Calculated properties

1. stannite Cu2CdSnSe4 (I-42m): hybrid DFT (HSE06) lattice constant a 5.879 Å, lattice constant c 11.499 Å [experimental value: a = 5.832 Å (tetragonal)]
2. malayaite (SnCaSiO₅): vdW-DF-cx lattice constant a 6.680 Å, lattice constant b 8.937 Å, lattice constant c 7.153 Å, cell angle β 113.30 degrees [experimental value: a = 6.668 Å (X-ray diffraction, on the paper's own axes)]